Calculated properties

Within the RPA on the volume (on r2SCAN's orbitals), ordered HgSe0.5S0.5 (space group P-4m2) is found to have a RPA atomic volume of 27.32 A^3/atom.

Within the RPA on the volume (on r2SCAN's orbitals), the titanium tantalum nitride Ti5TaN6 (space group C2/m) is found to have a RPA atomic volume of 9.72 A^3/atom.

Within the RPA on the volume (on r2SCAN's orbitals), Sr (space group Fm-3m) is found to have a RPA atomic volume of 54.48 A^3/atom. In the lab, it shows a volume of 56.32 Å³/atom (diffraction).

Within the RPA on the volume (on r2SCAN's orbitals), 2H-MoTe2 is found to have a RPA atomic volume of 25.68 A^3/atom. Experimentally, it has a volume of 24.96 Å³/atom (diffraction).

ordered Ta0.5Nb2.5C2 (space group C2/m) was studied in the RPA on the volume (on r2SCAN's orbitals), where its RPA atomic volume equals 12.92 A^3/atom.

Sc6Se5S (space group C2/m) was studied in the RPA on the volume (on r2SCAN's orbitals), where its RPA atomic volume equals 19.95 A^3/atom.

Within the RPA on the volume (on r2SCAN's orbitals), the nickel silicide Ni5Si3 (space group P6_3/mcm) is found to have a RPA atomic volume of 11.41 A^3/atom.

Within the RPA on the volume (on r2SCAN's orbitals), ordered Hf0.5Zr2.5N2 (space group C2/m) is found to have a RPA atomic volume of 14.29 A^3/atom.